NdHg (Pm-3m): calculated and measured properties

Volume. Calculations give 27.71 Å³/atom with r²SCAN, 26.93 Å³/atom with GGA-PBEsol and 28.38 Å³/atom with SevenNet-0 (machine-learned potential). Measurements give 26.98 Å³/atom (diffraction).

Lattice constant a. Calculations give 3.777 Å with GGA-PBEsol. In the lab it is 3.78 Å (CsCl type, 298 K), 3.779 Å (diffraction) and 3.77 Å (A2, ordered as B2).